{"formula": "trigonal Pb2H2O2ClBr", "sg": "P3m1", "xc": "hybrid DFT (HSE06)", "crystallographic density Dx [g/cc]": 5.924, "average nearest-neighbour interatomic distance [Å]": 1.825, "unit-cell edge length a [Å]": 4.216, "c [Å]": 10.27, "average nearest-neighbor distance at the 3-coordinate Pb site [Å]": 2.514}
{"formula": "trigonal Al5GaN6", "sg": "P3m1", "xc": "PET-OMat-S+D3(BJ) (machine-learned potential)", "Tr(κL)/3 at room temperature [W m⁻¹ K⁻¹]": 133.3, "basal-plane (⊥ c) lattice thermal conductivity at room temperature [W m⁻¹ K⁻¹]": 164.3, "κL along the c axis at room temperature [W m⁻¹ K⁻¹]": 71.38, "isotropic average of the lattice thermal conductivity tensor at room temperature in the absence of isotopic disorder [W m⁻¹ K⁻¹]": 137.8}
{"formula": "monoclinic TiCd2O4", "sg": "C2/m", "xc": "DFT (r2SCAN)", "lowest zone-center optical phonon frequency (negative if imaginary) [cm-1]": -138.1, "relative permittivity εr (electronic contribution, averaged over directions)": 5.644, "direction-averaged n(0)": 2.376}
{"formula": "rhombohedral GaLa2Te", "sg": "R-3m", "xc": "PET-MAD-S 1.6 (machine-learned potential)", "atomic volume [Å³ per atom]": 33.0}
{"formula": "trigonal ZnMo2", "sg": "P-3m1", "xc": "DFT (PBEsol)", "room-temperature resistivity [uOhm cm]": 11.9}
{"formula": "In2Si2O7", "sg": "C2/m", "case": "+1% uniaxial strain along [001]", "xc": "DFT (PBEsol)", "lowest zone-center optical phonon frequency (negative if imaginary) [cm-1]": 106.9}
{"formula": "triclinic CuY3O6", "sg": "P-1", "xc": "BLYP", "theoretical direct gap Eg,dir [eV]": 1.139}
{"formula": "tetragonal Al2Ga2In3N7", "sg": "I-4m2", "xc": "DFT (PBEsol)", "hole effective mass (harmonic mean over directions) [m₀]": 0.339, "VRH shear modulus G [GPa]": 78.32, "isotropic Young's modulus in the Voigt–Reuss–Hill (VRH) scheme [GPa]": 203.1, "elastic stiffness constant C11 [GPa]": 300.4, "elastic stiffness constant C12 [GPa]": 62.70}
{"formula": "monoclinic Mo3S4SeTe", "sg": "Cm", "xc": "r2SCAN+D3(BJ)", "ΔEf [eV per atom]": -0.88}
{"formula": "monoclinic SnCdCu2Se3Te", "sg": "Cm", "case": "-1.5% biaxial strain in the (010) plane", "xc": "DFT (r2SCAN)", "unit-cell edge length a [Å]": 8.304, "unit-cell parameter b [Å]": 8.519, "c [Å]": 7.074, "crystallographic density Dx [g/cc]": 5.886, "average nearest-neighbour interatomic distance [Å]": 2.480, "shortest center-to-vertex distance in the Sn coordination polyhedron [Å]": 2.576}
{"formula": "Ta2Nb3W", "sg": "Cm", "xc": "optPBE-vdW", "ΔEf [eV per atom]": -0.02}
{"formula": "hexagonal VZr2C", "sg": "P-6m2", "xc": "DFT (r2SCAN)", "atomic volume [Å³ per atom]": 16.2}
{"formula": "rhombohedral Na2SiTeO6", "sg": "R3", "xc": "DFT (PBEsol)", "electron effective mass m* [m₀]": 0.51}
{"formula": "hexagonal TlY2RbSe4", "sg": "P-6m2", "xc": "PET-MAD-S 1.6 (machine-learned potential)", "elastic stiffness constant C44 [GPa]": 21.85, "isotropic Poisson ratio (VRH)": 0.243, "aggregate compressional wave velocity VP [km/s]": 3.599, "vt (polycrystal) [km/s]": 2.097, "Debye temperature from elastic constants [K]": 222.9}
{"formula": "orthorhombic V2AlGa3Fe6", "sg": "Immm", "xc": "MACE-MPA-0 (machine-learned potential)", "ΔEf [eV per atom]": -0.25}
{"formula": "monoclinic NiCo2Fe3", "sg": "P2/m", "xc": "hybrid DFT (HSE06)", "remark": "doubtful: the cell isn't fully relaxed", "magnetic moment per atom [Bohr magnetons per atom]": 2.42}
{"formula": "cubic BAs", "sg": "F-43m", "xc": "DFT (r2SCAN)", "atomic volume [Å³ per atom]": 13.7, "lab value": "volume = 13.63 Å³/atom (diffraction)"}
{"formula": "orthorhombic V3ZrC2N2", "sg": "Pmmm", "xc": "DFT (PBEsol)", "lowest zone-center optical phonon frequency (negative if imaginary) [cm-1]": -62.22}
{"formula": "tetragonal Zn2PdZr3", "sg": "P4/mmm", "xc": "MACE-MPA-0 (machine-learned potential)", "elastic stiffness constant C44 [GPa]": 56.60, "isotropic Poisson ratio (VRH)": 0.347}
{"formula": "orthorhombic Ti3NbN4", "sg": "Pmmm", "case": "on the lattice of HfTi3N4", "xc": "DFT (LDA)", "electronic DOS in a window of about ±0.2 eV centered on the Fermi energy [states/eV per atom]": 0.425}
{"formula": "monoclinic AlCl2I", "sg": "C2/m", "xc": "HSE06+D3", "remark": "doubtful: it relaxed to a cell whose proportions differ from the given one's by over 8%", "atomic volume [Å³ per atom]": 37.0}
{"formula": "tetragonal CuIr2Hf", "sg": "I4/mmm", "case": "on the lattice of TaIr2Cu", "xc": "hybrid DFT (HSE06)", "theoretical VBM–CBM gap [eV]": 0.00}
{"formula": "orthorhombic CuPdLaCa", "sg": "Amm2", "xc": "DFT (PBEsol)", "bulk modulus B [GPa]": 56}
{"formula": "monoclinic ordered AlP0.625Sb0.375", "sg": "Pm", "case": "+2.25% biaxial strain in the (010) plane", "xc": "DFT (r2SCAN)", "theoretical VBM–CBM gap [eV]": 0.62}